tetragonal ZrTaC2 in P4/mmm by GGA-PBEsol -> DOS near E_F (about ±0.4 eV) 0.259 states/eV per atom
hexagonal Ni2AsBi in P-6m2 by GGA-PBEsol -> K_0 125 GPa
Pt2Ga3 in P-3m1 by optB88-vdW -> calculated band-gap energy 0.00 eV
(110) tetragonal PtAl surface in P4/mmm, 13.7 Å film by GGA-PBEsol (remark: doubtful: it includes the strain energy of another functional's geometry) -> surface formation energy 1.11 J/m2
tetragonal Ti2Ag in I4/mmm by DFT-LDA -> enthalpy of formation -0.09 eV per atom; vs measured: formation enthalpy = -6.901 kJ/mol, or -0.02384 eV/atom (powder, direct synthesis calorimetry)
(100) orthorhombic ordered In0.4Al0.6P surface in Imm2, 8.0 Å film by MACE-MPA-0 (machine-learned potential) -> surface formation energy 0.67 J/m2
(001) tetragonal barium tungstate surface, 9.7 Å film by GGA-PBE -> valence band maximum below the vacuum level 6.94 eV
cubic ZrNi2 in Fd-3m by GGA-PBE -> DOS near E_F (about ±0.4 eV) 1.012 states/eV per atom